First-principles data

Compound & Symmetry & Case & Theory & Result & lab value \\
\hline
Al$_{10}$Li$_5$N$_{20}$Nb$_3$V$_2$ & P2$_1$ & - & SCAN & net magnetic moment 0.0 μB/atom & - \\
Sr2MgMoO6 & I4/m & - & r2SCAN+U with the gap of HSE06, with independent particles & film's extinction coefficient k at 248 nm 1.55; film's refractive index n at 248 nm 2.25 & - \\
Sc17Ti18N36 & I-4m2 & - & GGA-PBEsol & density 4.89 g/cm³; energy above competing phases 38 meV/atom; states at Fermi level 0.27 per eV per atom & - \\
Ca$_2$HfO$_6$Sn & R3 & - & r2SCAN meta-GGA & density 5.84 g/cm³; energy above competing phases 47 meV/atom; cohesive energy 6.12 eV/atom & - \\
YVO4 & I41/amd & temperature: 300 & Boltzmann equation in PET-MAD, on a structure that the potential relaxed and DFT didn't & share of the lattice thermal conductivity that is tunnelling between modes at 300 K by the Boltzmann equation in a learned potential 4.36 %; share of the heat-carrying phonons' scattering that is by four-phonon collisions at 300 K by the Boltzmann equation in a learned potential 9.3 %; free path beyond which half of the heat is carried at 300 K by the Boltzmann equation in a learned potential 22.3 nm; lattice thermal conductivity along a at 300 K by the Boltzmann equation in a learned potential 7.35 W/(m K); lattice thermal conductivity along b at 300 K by the Boltzmann equation in a learned potential 7.35 W/(m K); lattice thermal conductivity along c at 300 K by the Boltzmann equation in a learned potential 12.93 W/(m K) & thermal conductivity 8.9 W/(m K) (in the basal plane, 295 K, quasi-one-dimensional flash method), thermal conductivity 9.5 W/(m K) (single crystal, along c, undoped, approximate literature average) \\
Be$_2$CoFe & Fm$\bar{3}$m & without spin polarization & r2SCAN meta-GGA & density 6.42 g/cm³; cohesive energy 4.17 eV/atom; states at Fermi level 1.439 per eV per atom & - \\
AgNa$_2$PS$_4$ & I$\bar{4}$ & - & r2SCAN meta-GGA & shear modulus 11 GPa; Young's modulus 30 GPa & - \\
CdP$_2$Si & I$\bar{4}$2d & - & HSE06 hybrid DFT & calculated least direct gap 2.01 eV; calculated band gap with spin-orbit coupling 2.00 eV & smallest direct gap 2.75 eV (chalcopyrite, 300 K, A, B, C transitions unresolved, electroreflectance), band gap 2.25 eV \\
BaGeO$_2$ & Cmcm & - & r2SCAN meta-GGA & density 5.01 g/cm³; energy above competing phases 99 meV/atom; cohesive energy 5.18 eV/atom & - \\
HoAgS2 & R-3m & - & r2SCAN+rVV10 & density 6.70 g/cm³; energy above competing phases 28 meV/atom & - \\
Cu$_3$Nb$_2$O$_8$ & P$\bar{1}$ & - & HSE06 hybrid DFT & free path beyond which half of the heat is carried at 300 K by the Boltzmann equation in HSE06 31.3 nm; share of the heat-carrying phonons' scattering that is by four-phonon collisions at 300 K by the Boltzmann equation in HSE06 7.6 % & - \\
tetragonal BaC$_2$ & - & - & HSE06 hybrid DFT & calculated least direct gap 3.42 eV & - \\
Al$_5$SiZn & R3m & - & r2SCAN meta-GGA & density 3.51 g/cm³; energy above competing phases 102 meV/atom; cohesive energy 3.34 eV/atom; states at Fermi level 0.35 per eV per atom & - \\
CuAuGaAlTe4 & I-4 & - & r2SCAN+rVV10 & shear modulus 24 GPa; Young's modulus 63 GPa & - \\
TiW$_7$ & Im$\bar{3}$m & - & r2SCAN meta-GGA & width of the hyperbolic range of photon energy 0.00 eV; chroma C* 4; lightness L* 80; redness a* 1; yellowness b* 4; least plasma energy over polarisations 5.94 eV & - \\
2H-MoTe$_2$ & - & - & HSE06 hybrid DFT & calculated band gap 1.2 eV & band gap 1.0 eV (2H) \\